DFT results

With optB88-vdW, we obtain for CaHInSi in P3m1, No. 156 a calculated smallest valence-to-conduction band gap at the same k-point of 1.334 eV. Calculations on HfS6Ti2 in P-31m, No. 162 with rVV10 yield a calculated smallest valence-to-conduction band gap at the same k-point of 0.684 eV. Calculations on Na2PtS2 in Cmc2_1, No. 36 with GW (G0W0 from HSE06) yield a calculated smallest valence-to-conduction band gap at the same k-point of 3.422 eV. With HSE06, we obtain for HfTiN2O in I4mm a calculated smallest valence-to-conduction band gap at the same k-point of 2.552 eV. Calculations on γ-Ge3N4 in Fd-3m, No. 227 (+2% [001] uniaxial strain) with GLLB-SC yield a calculated smallest valence-to-conduction band gap at the same k-point of 3.555 eV. Calculations on Cd2Sc3InO8 in R-3m (-3.6% biaxial strain in the (0001) plane) with HSE06 yield a calculated smallest valence-to-conduction band gap at the same k-point of 4.123 eV. With PBEsol, we obtain for Cl3Cs in R-3m, No. 166 a calculated smallest valence-to-conduction band gap at the same k-point of 2.659 eV. With HSE06, we obtain for BaBrNSr in R3m, No. 160 a calculated smallest valence-to-conduction band gap at the same k-point of 2.800 eV. Calculations on Cu2CdSnS2Se2 in Fmm2 with HISS yield a calculated smallest valence-to-conduction band gap at the same k-point of 1.482 eV. With HSE06, we obtain for LiNbO2 in P6_3/mmc, No. 194 ((10-10) plane strained biaxially by +1%) a calculated smallest valence-to-conduction band gap at the same k-point of 2.338 eV, a strain energy Es of 2.126 meV atom⁻¹ and a mean in-plane stress σ∥ (positive = tensile) of 3.573 GPa. With RS-DDH, we obtain for Cl6CsSb in R-3, No. 148 ((0001) plane strained biaxially by -2.4%) a calculated smallest valence-to-conduction band gap at the same k-point of 4.853 eV. With PBEsol, we obtain for Cd6S5Te in Cm, No. 8 a calculated smallest valence-to-conduction band gap at the same k-point of 0.220 eV. Calculations on InAlP2 in P3m1 (at 2 GPa) with HSE06 yield a calculated smallest valence-to-conduction band gap at the same k-point of 2.556 eV. When Al0.5In0.5P (alloy, F-43m) is measured, the smallest direct gap is 2.61 eV (film, 6e+17 carriers per cm³, p-type cladding layer in laser structure, photoreflectance). With rVV10, we obtain for SeTe2 in P1, No. 1 ((001) plane strained biaxially by +0.5%) a calculated smallest valence-to-conduction band gap at the same k-point of 0.239 eV. Calculations on CuGaMg2Se4 in I-42m, No. 121 (+1.6% [110] uniaxial strain) with HISS+SOC yield a calculated smallest valence-to-conduction band gap at the same k-point of 2.582 eV. With r2SCAN, we obtain for h-MgO in P6_3/mmc, No. 194 ((11-20) plane strained biaxially by -1.5%) a calculated smallest valence-to-conduction band gap at the same k-point of 4.195 eV. In experiments on unstrained MgO (Fm-3m), the band gap is 7.8 eV (direct). Calculations on LuO3Y in Pnma, No. 62 ((001) plane strained biaxially by +4.5%) with PBEsol yield a calculated smallest valence-to-conduction band gap at the same k-point of 3.875 eV. Calculations on CdMg2O4Zn in R-3m, No. 166 (at p = 15 GPa) with N12 yield a calculated smallest valence-to-conduction band gap at the same k-point of 2.427 eV. With HSE06, we obtain for KNaSrSn in F-43m a calculated smallest valence-to-conduction band gap at the same k-point of 1.318 eV. With PBEsol, we obtain for AlH5K2 in P4/mmm, No. 123 a calculated smallest valence-to-conduction band gap at the same k-point of 2.566 eV. Calculations on Al7P6Sb in R3m, No. 160 with HSE06 yield a calculated smallest valence-to-conduction band gap at the same k-point of 1.424 eV. Calculations on Al2AsP in Pmc2_1, No. 26 ([100] axis strained by +1.5%, remaining dimensions unchanged) with HSE06 yield a calculated smallest valence-to-conduction band gap at the same k-point of 2.370 eV. With TPSSh, we obtain for scheelite-type LuVO4 in I41/a (+1.2% biaxial strain in the (110) plane) a calculated smallest valence-to-conduction band gap at the same k-point of 3.512 eV. As measured, unstrained LuVO4 (I41/amd) has a band gap of 3.87 eV (luminescence excitation spectra). With Hartree-Fock, we obtain for Cl4GaIn2Na in P2/m, No. 10 a calculated smallest valence-to-conduction band gap at the same k-point of 6.801 eV.